| Crystal | Space group | System | lab value | Method | Remark | Result |
|---|---|---|---|---|---|---|
| CoPtGe8 | C222 | - | - | PET-OMat-S (machine-learned potential) | - | E_f -0.09 eV atom⁻¹ |
| CaCdZnSe3 | Imm2 | - | - | GGA-PBEsol | - | ε(0) 9.4 |
| rhombohedral Rh3Pt5 | No. 166 | - | - | GGA-PBEsol | - | E_f 0.00 eV atom⁻¹ |
| tetragonal Cu4Pt5Mo | No. 123 | under biaxial strain of -2% in the (001) plane | - | GGA-PBEsol | - | volume per atom 13.4 Å^3/atom |
| La5As4Bi | I4/mmm | -2% uniaxial strain along [110] | - | SevenNet-0 (machine-learned potential) | - | volume per atom 30.7 Å^3/atom |
| trigonal AlGaAs2 | No. 156 | with the lattice vectors of GaAlP2 | - | r2SCAN+SOC | - | hole effective mass (harmonic mean over directions) 0.263 m_e |
| monoclinic Zn2MgCa3N2Sb2 | No. 6 | - | - | r²SCAN | - | E_f -0.77 eV atom⁻¹ |
| trigonal ZnCd3SeTe3 | No. 156 | - | - | Stillinger-Weber (force field) | - | elastic constant C44 19.19 GPa; Poisson's ratio (Voigt–Reuss–Hill average) 0.300; polycrystalline longitudinal sound velocity 3.653 km s⁻¹; S-wave velocity of the polycrystalline material 1.954 km s⁻¹; θ_D from the mean sound velocity 207.1 K |
| tetragonal PtCo3Fe3Mn | No. 99 | -3% (001) biaxial strain, out-of-plane dimension fixed | - | GGA-PBEsol | not the ground state | electronic density of states near the Fermi level (within about 0.2 eV) 1.324 states/eV per atom; spin polarization near E_F 26.13 %; largest local spin magnetic moment μ_spin 2.637 Bohr magnetons; magnetocrystalline anisotropy energy (MAE, easy axis positive) 0.289 meV per atom; K_u 4.241 MJ/m³; orbital contribution to the magnetic moment of the most magnetic element 0.098 Bohr magnetons |
| Pb2Cd3SnS6 | P3m1 | on the lattice of Pb2Cd3SnSe6 | - | M11 | doubtful: a control may not isolate what it is meant to, or may not be quite as described | E_onset (α = 10 μm⁻¹) 6.061 eV; optical reflectivity at a wavelength of 589 nm 16.68 %; refractive index at 589 nm 2.381; extinction coefficient at 589 nm 0.000; refractive index at 193 nm 3.704; extinction coefficient at 193 nm 0.737 |
| orthorhombic Pb6S2SeTe3 | No. 47 | under biaxial strain of +1.5% in the (001) plane | - | HSE06 | - | calculated minimum direct band gap 0.433 eV; E(ε) − E(0) 3.905 meV per atom; direction-averaged in-plane stress σ_ip (positive for tension) 1.301 GPa |
| hexagonal YbCsS2 | No. 194 | - | - | GGA-PBEsol | - | volume per atom 26.9 Å^3/atom |
| C18Br6 | Fdd2 | at 3 GPa | - | DD-RSH-CAM | - | calculated electronic band gap 1.98 eV |
| monoclinic C4HAs5 | No. 14 | - | - | rVV10 | - | E_f 0.43 eV atom⁻¹ |
| orthorhombic CuCaO2 | No. 65 | [001] axis strained uniaxially by +0.5% | unstrained CuCaO2 (P4/mmm): band gap 1.5 eV | vdW-DF-cx | - | calculated electronic band gap 0.00 eV |
| trigonal In2Sn2Te5 | No. 156 | ordered, space group P3m1, 36% unlike pairs | - | r2SCAN+rVV10 | - | electronic density of states near the Fermi level (within about 0.4 eV) 0.297 states/eV per atom; energy measured from that of the P-3m1 ordering with an unlike-pair fraction of 29% -2.202 meV per atom |
| C15 Cr2Nb | - | under an applied pressure of 1.5 GPa | Cr2Nb (Fd-3m) at ambient pressure: a = 6.991 Å (polycrystal, powder X-ray diffraction), density 7.7 g/cm³ | r²SCAN | - | unit-cell edge length a 6.883 angstrom; density ρ 8.020 g/cm3; average distance from each atom to its closest neighbor 2.574 angstrom; shortest Nb–X distance (X in the first shell) 2.854 angstrom; longest Nb bond length in the first coordination shell 2.981 angstrom; volume change -0.602 % |
| As2Sb2S3Te3 | P2/m | - | - | r2SCAN+D3(BJ) | - | E_f -0.05 eV atom⁻¹ |
| tetragonal Fe2LaC2 | No. 139 | - | - | AM05+U | - | electronic density of states near the Fermi level (within about 0.2 eV) 0.677 states/eV per atom |
| hexagonal MoCdN2 | No. 186 | [0001] axis strained uniaxially by -0.5% | - | v2-sregTM | - | electronic density of states near the Fermi level (within about 0.2 eV) 0.145 states/eV per atom |
| Fe2In3 | P-3m1 | - | - | GGA-PBEsol | without LO-TO splitting | top zone-centre optical mode 243 cm⁻¹ |
| monoclinic Ta5S8 | No. 12 | under biaxial strain of +1.6% in the (100) plane | - | rev-vdW-DF2 | - | volume per atom 18.3 Å^3/atom |
| hexagonal V5Ge3 | No. 193 | under biaxial strain of -3% in the (0001) plane | unstrained V5Ge3 (P63/mcm): volume 14.23 Å³/atom (diffraction) | r²SCAN | - | volume per atom 13.4 Å^3/atom |
| tetragonal Rh2FeTi3 | No. 123 | - | - | GGA-PBEsol | - | electronic density of states near the Fermi level (within about 0.2 eV) 0.921 states/eV per atom |
| CoIn | Pm-3m | - | - | r²SCAN | - | θ_D from the mean sound velocity 352.1 K |
| PdNiCuSn | Pmmm | - | - | r²SCAN | - | unit-cell edge length a 3.764 angstrom; lattice constant b 3.777 angstrom; c 3.989 angstrom; density ρ 10.17 g/cm3; average distance from each atom to its closest neighbor 2.666 angstrom; shortest Cu–X distance (X in the first shell) 2.666 angstrom |
| hexagonal Cd3Ag3Mg2 | No. 187 | [1-100] axis strained uniaxially by +1.6% | - | r²SCAN | - | volume per atom 19.1 Å^3/atom |
| tetragonal lithium orthovanadate | No. 139 | with the lattice vectors of Li3NbO4 | - | PET-OMat-S (machine-learned potential) | - | elastic constant C44 89.53 GPa; Poisson's ratio (Voigt–Reuss–Hill average) 0.133; polycrystalline longitudinal sound velocity 7.133 km s⁻¹; S-wave velocity of the polycrystalline material 4.640 km s⁻¹; θ_D from the mean sound velocity 721.6 K |
| tetragonal Ga2Ir2La | No. 139 | - | - | SevenNet-l3i5 (machine-learned potential) | - | elastic constant C44 35.22 GPa; Poisson's ratio (Voigt–Reuss–Hill average) 0.388; polycrystalline longitudinal sound velocity 3.794 km s⁻¹; S-wave velocity of the polycrystalline material 1.620 km s⁻¹; θ_D from the mean sound velocity 203.4 K |
| hexagonal CaBaSi4 | No. 191 | - | - | PET-OMat-S (machine-learned potential) | - | volume per atom 23.1 Å^3/atom |
| tetragonal InTi2Ge | No. 123 | - | - | r²SCAN | - | θ_D from the mean sound velocity 310.2 K |
| Hf2Mo3N4 | P-3m1 | - | - | r²SCAN | - | density ρ 11.21 g/cm3; average distance from each atom to its closest neighbor 2.173 angstrom; unit-cell edge length a 3.105 angstrom; c 12.43 angstrom; Mo-site bond distance averaged over the first neighbor shell 2.190 angstrom |